First-principles data

Compound, Symmetry, System, Theory, Remark, Result, observed
W3Ti3C5, #8, (001) in-plane biaxial strain of +2.4%, optB88-vdW, -, average DOS within approximately ±0.4 eV of the Fermi level 0.381 states/eV per atom, -
VCr2AlO6, R3, -, HSE, not the ground state, maximum site-projected spin moment 2.501 μB, -
W2SnCdO8, #3, -, GGA-PBE, -, cell volume per atom 14 Å³/atom, -
fcc In, -, -, PET-OMat-S (machine-learned potential), -, elastic stiffness constant C11 26.67 GPa; elastic stiffness constant C12 38.25 GPa; elastic stiffness constant C44 21.03 GPa, -
GaBiO3, #12, -, GGA-PBE, -, E_form -1.4 eV/atom, -
AlGaCO, #156, at 15 GPa, GGA-PBEsol, "doubtful: the average over energy may be far from the value at the Fermi level itself, and can even change the other way", average DOS within approximately ±0.2 eV of the Fermi level 0.108 states/eV per atom, -
Ti2WHfO8, #115, (110) in-plane biaxial strain of +3%, GGA-PBE, -, maximum site-projected spin moment 0.518 μB; energy difference ΔE with respect to the unstrained lattice 9.365 meV atom⁻¹; mean in-plane stress σ∥ (positive = tensile) 4.315 GPa, -
ReO3-type WO3, -, -0.8% uniaxial strain parallel to [001], LDA, -, crystallographic density Dx 7.143 g cm⁻³; ⟨dNN⟩ 1.886 Å; shortest W–neighbor distance in the first coordination shell 1.878 Å; maximum distance from W to its first-shell neighbors 1.894 Å; average Poisson strain 0.053 %, unstrained WO3 (P21/c): density = 7.16 g/cm³ (specific gravity)
Al2NiRu, #123, -, LAK, -, average DOS within approximately ±0.2 eV of the Fermi level 0.331 states/eV per atom; Fermi velocity averaged over the Fermi surface 5.502 10⁵ m/s, -
FePtNi2, P4mm, -, MACE-MPA-0 (machine-learned potential), -, bulk modulus K 211 GPa, -
PdPb2, I4/mcm, at 1 GPa, r²SCAN, -, cell volume per atom 23 Å³/atom, PdPb2 (I4/mcm) at ambient pressure: volume = 22.95 Å³/atom (diffraction)
PbTiBa2O6, #225, -, optB88-vdW, doubtful, directional harmonic mean hole mass ⟨1/mh*⟩⁻¹ 1.273 m_0, -
GaBP2, P3m1, -, GGA-PBE, -, directional harmonic mean hole mass ⟨1/mh*⟩⁻¹ 0.325 m_0, -
Sb2STe2, #160, (0001) in-plane biaxial strain of +0.5%, LDA, without LO-TO splitting, top zone-centre optical mode 205 cm-1, -
Rh2Mn2SbAs3, #6, -, vdW-DF2, doubtful: it includes the strain energy of another functional's geometry, E_form 0.1 eV/atom, -
Au3As, #221, -, GGA-PBEsol, -, average DOS within approximately ±0.2 eV of the Fermi level 0.349 states/eV per atom, -
InB5Al2N8, #119, -, PET-OMat-S (machine-learned potential), -, modulus of rigidity (Hill average) 130.2 GPa; Hill Young's modulus EH 331.2 GPa; elastic stiffness constant C11 412.5 GPa; elastic stiffness constant C12 134.1 GPa; elastic stiffness constant C13 155.3 GPa; elastic stiffness constant C33 471.3 GPa, -
NiPdBaAs2, #119, -, MACE-MPA-0 (machine-learned potential), -, cell volume per atom 22 Å³/atom, -
CdCuMg2, #225, -, SevenNet-0 (machine-learned potential), -, E_form -0.1 eV/atom, -
NbTi3Si4, Pmmm, +0.75% biaxial strain in the (100) plane, GGA-PBE, -, a 3.561 Å; lattice constant b 4.438 Å; c-axis lattice parameter 7.639 Å; crystallographic density Dx 4.798 g cm⁻³; ⟨dNN⟩ 2.603 Å; shortest Si–neighbor distance in the first coordination shell 2.586 Å, -
Cs3Cu8Se6, C2/m, +1% biaxial strain in the (001) plane, GGA-PBEsol, -, maximum distance from Cu to its first-shell neighbors 3.021 Å; strain perpendicular to the (001) plane -0.547 %, -
beta-Ti, -, -, LDA, -, cell volume per atom 16 Å³/atom, "volume = 17.68 Å³/atom (298 K, diffraction)"
Al4TaTi, #74, -, MACE-MPA-0 (machine-learned potential), -, modulus of rigidity (Hill average) 73.71 GPa; Hill Young's modulus EH 188.4 GPa; νH 0.278; aggregate compressional wave velocity VP 6.393 km s⁻¹; transverse wave speed cT in a polycrystalline solid 3.545 km s⁻¹; Debye temperature from elastic constants 467.6 K, -
AlInP2, #115, +0.5% uniaxial strain parallel to [110], MS2, -, energy difference ΔE with respect to the unstrained lattice 0.116 meV atom⁻¹; stress along the uniaxial loading direction (positive for tension) 0.367 GPa, -